First-principles data

Task: estimate the SevenNet-l3i5+D3(BJ) (machine-learned potential) result for trigonal In3GaSe3S (space group P3m1, trigonal) (biaxially strained by -1.5% in the (0001) plane).
Answer: volume 27.0 Å³/atom

Task: estimate the GGA-PBEsol result for rock-salt strontium selenide (space group Fm-3m, cubic).
Answer: static k value 11.5
Measurements on SrSe (Fm-3m) find a static permittivity of 8.5.

Task: estimate the LDA result for B2 MgAg (remark: doubtful: it includes the strain energy of another functional's geometry).
Answer: ΔE relative to P3m1 -199.2 meV atom⁻¹

Task: estimate the GGA-PBE result for orthorhombic YRe2SiC (space group Cmcm, orthorhombic) (biaxially strained by -1% in the (001) plane).
Answer: unit cell dimension a 3.913 Å, lattice constant b 10.82 Å, lattice parameter c 7.348 Å, calculated density 10.71 g/cc, nearest-neighbor distance averaged over all atoms 2.206 Å and minimum distance from Si to its nearest neighbors 2.481 Å

Q: What does PBE+D3(BJ) give for hexagonal PbSi4C7 (space group P-6, hexagonal)?
A: The enthalpy of formation is 0.56 eV atom⁻¹.

Task: estimate the PW91 result for rhombohedral ScBiO3 (space group R3c, rhombohedral).
Answer: volume 14.1 Å³/atom
As measured, ScBiO3 (C2) has a volume of 13.73 Å³/atom (diffraction).

Q: What does PET-MAD-S 1.6 (machine-learned potential) give for tetragonal Hf3NbO8 (space group P-4m2, tetragonal) ((110)-plane biaxial strain: +1.6%, cell clamped out of plane)?
A: The total energy per atom referenced to zero strain is 7.823 meV atom⁻¹ and the average of the two in-plane principal stresses (tension taken as positive) is 6.968 GPa.

Task: estimate the r²SCAN result for triclinic H2ZnSO5 (space group P-1, triclinic) (biaxially strained by -3.6% in the (100) plane).
Answer: hole eff. mass (directional harmonic avg.) 1.985 m0, total energy per atom referenced to zero strain 13.07 meV atom⁻¹ and average of the two in-plane principal stresses (tension taken as positive) -5.580 GPa

Task: estimate the PET-OMat-S (machine-learned potential) result for orthorhombic MnFePtNi (space group Pmmm, orthorhombic) (remark: without LO-TO splitting).
Answer: maximum zone-center phonon frequency (no LO-TO splitting) 263 cm^-1

Q: What does GGA-PBE give for cubic CuMn4AlSe8 (space group F-43m, cubic)?
A: The density of electronic states g(E) within roughly 0.4 eV on either side of the Fermi level is 0.457 states/eV per atom, the spin polarization near the Fermi level is 57.42 % and the largest local spin magnetic moment μ_spin is 3.778 μ_B.

Task: estimate the GFN1-xTB (tight binding) result for trigonal Ga2PAs (space group P3m1, trigonal) (sheared by +3% between the [11-20] and [1-100] axes) (remark: without LO-TO splitting).
Answer: maximum zone-center phonon frequency (no LO-TO splitting) 301 cm^-1

Task: estimate the PET-OMat-S (machine-learned potential) result for hexagonal barium zirconium sulfide (space group P63/mmc, hexagonal).
Answer: min. optical phonon freq. at Γ (imag. as negative) -108.4 cm^-1

Q: What does GGA-PBEsol give for monoclinic HgCu4S3Se2 (space group Cm, monoclinic)?
A: The density of electronic states g(E) within roughly 0.2 eV on either side of the Fermi level is 0.764 states/eV per atom.

Q: What does GGA-PBE give for CsCl-type GdRh (under 4 GPa)?
A: The magnetization M is 3.50 Bohr magnetons per atom.
In experiments on GdRh (phase not stated) at ambient pressure, the saturation moment per atom is 3.3 μB (4.2 K).

Task: estimate the GGA-PBEsol result for orthorhombic FePtNi2 (space group Pmma, orthorhombic) (biaxially strained by -1.5% in the (100) plane).
Answer: longest Pt–neighbour distance in the first coordination sphere 2.651 Å and perpendicular strain ε_⊥ along the (100) normal 1.238 %

Q: What does optB86b-vdW give for monoclinic Pt2Pd2GeSi3 (space group Pm, monoclinic) (remark: doubtful: it includes the strain energy of another functional's geometry)?
A: The enthalpy of formation is -0.54 eV atom⁻¹.